DFT results

DFT (PBE) run on rhombohedral MgHg4S5 (magnesium mercury sulfide) (R3m, no. 160) finished: computed band gap = 0.00 eV
HSE06@PBE run on HfO2 (P42/nmc), +3% shear strain between [001] and [100] finished: computed band gap = 6.49 eV [experiment: unstrained HfO2 (monoclinic, P21/c): band gap 5.7 eV]
DFT (LDA) run on ScInAlN3 (I4mm) finished: computed band gap = 0.60 eV
BLYP run on monoclinic HZO (HfZrO4) (Pc, no. 7), -3% biaxial strain in the (001) plane finished: computed band gap = 4.03 eV
LDA (VWN) run on cubic Ti-Co compound TiCo (Pm-3m, no. 221) finished: computed band gap = 0.00 eV [experiment: band gap 0 eV (a metal, no gap)]
hybrid DFT (HSE06) run on GeSb2Se4, sheet, +4.8% biaxial strain in its plane (remark: doubtful: the step to a band edge, which was taken from another method's bands, may not hold here) finished: computed band gap = 0.00 eV
HSE06@PBE run on trigonal ZrSnS4 (zirconium tin sulfide) (P3m1, no. 156), +1.5% shear strain between [1-100] and [0001] finished: computed band gap = 1.84 eV
hybrid DFT (HSE06) run on rock-salt AgBr (Fm-3m), +1% biaxial strain in the (111) plane, other dimensions held finished: computed band gap = 2.02 eV [experiment: unstrained AgBr (Fm-3m): band gap 2.69 eV (4.2 K, optical absorption)]
SCAN run on La2ScAlO6 (R-3), -0.8% biaxial strain in the (0001) plane finished: computed band gap = 5.02 eV
HSE06@PBE run on trigonal Al6P5As (P3m1, no. 156) finished: computed band gap = 2.34 eV
MS2 run on trigonal HfSSe (P3m1, no. 156), -1% biaxial strain in the (0001) plane finished: computed band gap = 0.56 eV
DFT (r2SCAN) run on cubic YLu3Ni4Sb4 (yttrium lutetium nickel antimonide) (P-43m, no. 215), at 9 GPa finished: computed band gap = 0.37 eV